DFT results

## YScNb2O8 [P2]
PBEsol results
volumetric mass density: 5.352 g/cm³
nearest-neighbor distance averaged over all atoms: 1.951 angstrom
a: 5.006 angstrom
lattice parameter c: 5.152 angstrom
conventional unit-cell parameter β: 95.17 °
average distance d_avg from Nb to the 6 nearest atoms: 2.013 angstrom

## LiInW2O6 [Fm-3m]
PBEsol results
volumetric mass density: 8.114 g/cm³
nearest-neighbor distance averaged over all atoms: 2.119 angstrom
a: 7.826 angstrom
average distance d_avg from Li to the 3 nearest atoms: 2.767 angstrom
average distance d_avg from In to the 3 nearest atoms: 2.767 angstrom

## Ag5CuSn6 [R-3]
r²SCAN results
volumetric mass density: 8.108 g/cm³
nearest-neighbor distance averaged over all atoms: 2.737 angstrom
a: 7.500 angstrom
lattice parameter c: 16.59 angstrom
average distance d_avg from Ag to the 8 nearest atoms: 2.857 angstrom

## In3Al2GaZn3O12 [Cm]
PBEsol results
volumetric mass density: 5.943 g/cm³
nearest-neighbor distance averaged over all atoms: 1.954 angstrom
a: 5.679 angstrom
unit cell dimension b: 9.836 angstrom
lattice parameter c: 8.772 angstrom
conventional unit-cell parameter β: 102.5 °

## AgAu11In2Sn2 [I4/mmm]
PBEsol results
volumetric mass density: 15.65 g/cm³
nearest-neighbor distance averaged over all atoms: 2.930 angstrom
a: 5.932 angstrom
lattice parameter c: 16.53 angstrom
average distance d_avg from Ag to the 12 nearest atoms: 2.934 angstrom
average distance d_avg from Au to the 12 nearest atoms: 2.953 angstrom

## LiAg [I41/amd]
PBE results
volumetric mass density: 5.798 g/cm³
nearest-neighbor distance averaged over all atoms: 2.807 angstrom
a: 3.970 angstrom
lattice parameter c: 8.345 angstrom
average distance d_avg from Li to the 12 nearest atoms: 2.855 angstrom
average distance d_avg from Ag to the 12 nearest atoms: 2.855 angstrom
lab value: a = 3.961, c = 8.283 Å (powder diffraction); LiAg (CsCl type, Pm-3m): density 5.99 g/cm³

## Nb6CdIn [Pm-3]
PBEsol results
volumetric mass density: 9.024 g/cm³
nearest-neighbor distance averaged over all atoms: 2.693 angstrom
a: 5.246 angstrom
average distance d_avg from In to the 12 nearest atoms: 2.935 angstrom
average distance d_avg from Cd to the 12 nearest atoms: 2.930 angstrom

## LaBi2GaBr3 [P4/mmm]
r²SCAN results
volumetric mass density: 6.000 g/cm³
nearest-neighbor distance averaged over all atoms: 2.984 angstrom
a: 5.969 angstrom
lattice parameter c: 6.730 angstrom
average distance d_avg from La to the 6 nearest atoms: 3.111 angstrom
average distance d_avg from Bi to the 6 nearest atoms: 3.111 angstrom

## SnPbGe2Se4 [Pm]
rVV10 results
volumetric mass density: 6.009 g/cm³
nearest-neighbor distance averaged over all atoms: 2.669 angstrom
a: 4.531 angstrom
unit cell dimension b: 4.124 angstrom
lattice parameter c: 11.64 angstrom
conventional unit-cell parameter β: 90.15 °

## HfZr3Si4S4 [I4mm]
PBE results
volumetric mass density: 5.620 g/cm³
nearest-neighbor distance averaged over all atoms: 2.609 angstrom
a: 5.008 angstrom
lattice parameter c: 16.32 angstrom
average distance d_avg from Zr to the 9 nearest atoms: 2.756 angstrom
average distance d_avg from Hf to the 9 nearest atoms: 2.749 angstrom

## Sn2Si6Ge5C3 [C2]
PBE results
volumetric mass density: 4.477 g/cm³
nearest-neighbor distance averaged over all atoms: 2.151 angstrom
a: 10.53 angstrom
unit cell dimension b: 10.76 angstrom
lattice parameter c: 7.257 angstrom
conventional unit-cell parameter β: 133.5 °

## ScInAlGaN4 [Imma]
PBEsol results
volumetric mass density: 6.260 g/cm³
nearest-neighbor distance averaged over all atoms: 2.126 angstrom
a: 6.137 angstrom
unit cell dimension b: 6.225 angstrom
lattice parameter c: 8.679 angstrom
average distance d_avg from Al to the 6 nearest atoms: 2.085 angstrom

## SnO2 [P6222]
PBE results
volumetric mass density: 3.583 g/cm³
nearest-neighbor distance averaged over all atoms: 1.951 angstrom
a: 6.033 angstrom
lattice parameter c: 6.648 angstrom
average distance d_avg from Sn to the 4 nearest atoms: 1.951 angstrom
lab value: SnO2 (cassiterite, P42/mnm): density 6.99 g/cm³ (pure material)

## MgZn3Ge2Si2N8 [P1]
PBE results
volumetric mass density: 4.943 g/cm³
nearest-neighbor distance averaged over all atoms: 1.861 angstrom
a: 5.158 angstrom
unit cell dimension b: 5.397 angstrom
lattice parameter c: 6.444 angstrom
average distance d_avg from Mg to the 4 nearest atoms: 2.072 angstrom

## Co2P [P-62m]
PBE results
volumetric mass density: 7.688 g/cm³
nearest-neighbor distance averaged over all atoms: 2.206 angstrom
a: 5.722 angstrom
lattice parameter c: 3.402 angstrom
average distance d_avg from Co to the 4 nearest atoms: 2.302 angstrom
lab value: a = 5.722, c = 3.476 Å (X-ray powder diffraction); Co2P (Pnma): density 7.55 g/cm³ (X-ray)

## SiGeO4 [P21/c]
PBE results
volumetric mass density: 5.143 g/cm³
nearest-neighbor distance averaged over all atoms: 1.797 angstrom
a: 5.169 angstrom
unit cell dimension b: 4.368 angstrom
lattice parameter c: 5.168 angstrom
conventional unit-cell parameter β: 114.3 °